DFT results

Cs$_{2}$SnCl$_{2}$I$_{4}$ (space group I4/mmm); GGA-PBEsol; volume 40 Å³/atom
TiAl$_{2}$GaO$_{6}$ (space group R3); GGA-PBE (remark: doubtful); density of states within about 0.4 eV of the Fermi level 0.331 states/eV per atom; spin polarisation near the Fermi level 98.50 %
LiSc2Ga2 (space group P4/mbm), Y substituting for Sc, 1 in 12; SevenNet-0 (machine-learned potential) (remark: doubtful: it relaxed to a cell whose proportions differ from the given one's by over 8%); substitution energy 0.0 eV
BiInSb4Te9 (space group Cm); PET-MAD-S 1.6+D3(BJ) (machine-learned potential); shear modulus (Hill average) 16.98 GPa; Young's modulus (Hill average) 42.80 GPa
HfTi$_{4}$N$_{5}$ (space group C2/m), P substituting for N (PN) (next to 2 Hf and 4 Ti), 1 of 15 replaced; GGA-PBE; density of states within about 0.4 eV of the Fermi level 0.407 states/eV per atom
molybdenum diphosphide(010) slab (space group Cmc2$_{1}$), film thickness 11.2 Å; GGA-PBE; density of states within about 0.2 eV of the Fermi level 0.262 states/eV per atom
Pd$_{2}$BiSb(11$\bar{2}$0) slab (space group P$\bar{6}$m2), film thickness 6.3 Å; r²SCAN+rVV10 (remark: doubtful: it includes the strain energy of another functional's geometry); surface energy 1.0 J/m2
rocksalt potassium chloride(110) slab, film thickness 11.0 Å; rSCAN; ionization potential 6.1 eV [measured: KCl (Fm-3m): ionisation energy = 8.6 eV (slow-electron absorption)]
LiAg$_{2}$Br$_{3}$ (space group P2/m), Ni substituting for Ag (NiAg) (site 2 of 3), 1 of 8 replaced; GGA-PBEsol (remark: doubtful: the moment doesn't fit the electron count, so bands are partly filled on this k-mesh); net spin moment of the cell 1.111 μB; largest spin moment on one atom 0.876 μB
cubic strontium fluoride(311) slab, film thickness 13.9 Å; PET-MAD-S 1.6 (machine-learned potential) (remark: doubtful: the cell's symmetry or starting geometry may have kept it from a lower structure); surface energy 1.0 J/m2 [measured: SrF2 (fluorite, Fm-3m): surface energy = 0.356 J/m² (controlled cleavage)]
Mg3SSeTe (space group P3m1, #156), Cd(Mg) center (next to 1 S and 3 Se), substitution level 1/12; GGA-PBEsol; substitution energy 1.4 eV
TiReSi (space group P-62m); GGA-PBE (remark: doubtful: it includes the strain energy of another functional's geometry); formation energy -0.7 eV/atom
Bi2Sb2S3Te3, sheet; HSE (remark: doubtful); ionization potential 6.4 eV
titanium dioxide(010) slab (space group Pnma), film thickness 9.2 Å; Buckingham (force field) (remark: doubtful); surface energy 0.9 J/m2 [measured: TiO2 (rutile, P42/mnm): mean surface energy = 2.2 J/m² (surface enthalpy)]
3R-WS2 (space group R3m), neutral S-on-W antisite, 36-atom cell; PBE+D3(BJ); calculated widest gap near the Fermi level 0.267 eV; calculated gap between filled and empty levels 0.231 eV [measured: undoped WS2 (3R, R3m): optical gap = 2.07 eV]
hafnium oxide, (001) thin film, ~8 Å thick, outermost Hf replaced by Si; GGA-PBE; ionization potential 7.2 eV
BaPd$_{2}$P$_{2}$ (space group Fmmm), Se substituting for P (SeP) (4-fold site), 1 of 12 replaced; GGA-PBEsol; lattice constant a 6.188 Å; lattice constant b 6.195 Å; lattice constant c 19.84 Å; mean distance from the doped site to its 4 nearest neighbours 2.543 Å; change in volume per atom 0.894 %
perovskite lanthanum scandate(001) slab, film thickness 11.3 Å; GGA-PBE (remark: doubtful: it includes the strain energy of another functional's geometry); surface energy 1.1 J/m2
D022 titanium trialuminide(100) slab (space group I4/mmm), film thickness 3.8 Å; DFT-LDA; density of states within about 0.2 eV of the Fermi level 1.091 states/eV per atom
Pb$_{4}$Te$_{3}$S (space group Pm$\bar{3}$m); GGA-PBE; shear modulus (Hill average) 24.79 GPa; Young's modulus (Hill average) 61.84 GPa; Poisson's ratio (Hill average) 0.247; longitudinal speed of sound in a polycrystal 3.101 km/s; transverse speed of sound in a polycrystal 1.797 km/s; elastic Debye temperature 184.0 K
strontium disulfide (space group I4/mcm), P substituting for S (PS), 1 of 16 replaced; GGA-PBEsol (remark: doubtful); substitution energy 1.7 eV
Ge3SSeTe (space group P3m1, #156), neutral point defect Ge(S), supercell size: 24 atoms, reference: pure elements; MACE-MPA-0 (machine-learned potential); formation energy 1.0 eV
ScAlN$_{2}$ (space group R$\bar{3}$m), neutral Al on the Sc site (AlSc), 32-atom supercell under +2% (0001) biaxial strain ({111} of the parent cubic lattice); GGA-PBE; calculated widest gap near the Fermi level 0.735 eV; calculated gap between filled and empty levels 0.735 eV
Ag2CuAl (space group P3m1), (11-20) surface, 5.7 Å film; EAM (force field); surface energy 1.2 J/m2
SnSi$_{5}$C$_{4}$Ge$_{2}$ (space group R3), Sb substituting for Ge (SbGe) (next to 3 Si and 1 Sn), 1 of 4 replaced; r²SCAN; lattice constant a 6.008 Å; lattice constant c 17.11 Å; mean distance from the doped site to its 4 nearest neighbours 2.503 Å; change in volume per atom 3.588 %
Al$_{3}$BiAsSb (space group P3m1), Pb substituting for Al (PbAl) (next to 1 As and 3 Sb), 1 of 12 replaced; DFT-LDA (remark: doubtful); net spin moment of the cell 0.277 μB; largest spin moment on one atom 0.047 μB
PdTeSe(11$\bar{2}$0) slab (space group P3m1), film thickness 7.9 Å; PET-OMAD-S (machine-learned potential); surface energy 0.8 J/m2
palladium ditelluride (space group Pa$\bar{3}$), Br substituting for Te (BrTe), x_Br = 6.25%; GGA-PBE; lattice constant a 6.687 Å; mean distance from the doped site to its 4 nearest neighbours 2.932 Å; change in volume per atom -0.117 %
L12 NiPt$_{3}$, neutral O interstitial (O$_\text{i}$), 32 atoms per supercell; GGA-PBEsol (remark: doubtful); net spin moment of the cell 8.339 μB
Sc$_{4}$InN$_{5}$(110) slab (space group I4/mmm), film thickness 4.5 Å; WC; calculated smallest direct gap 1.111 eV
molybdenum, (110) thin film, ~9 Å thick, outermost Mo replaced by Fe; GGA-PBE; mean distance to the nearest neighbour 2.518 Å; height between the outermost atoms 6.141 Å; distance from a replaced site to the nearest atom of the rest of the film 2.518 Å
InGaS$_{3}$(010) slab (space group Cm), film thickness 5.8 Å; GGA-PBE; mean distance to the nearest neighbour 2.295 Å; distance between the film's outermost nuclei 6.442 Å; shortest distance between two atoms 2.207 Å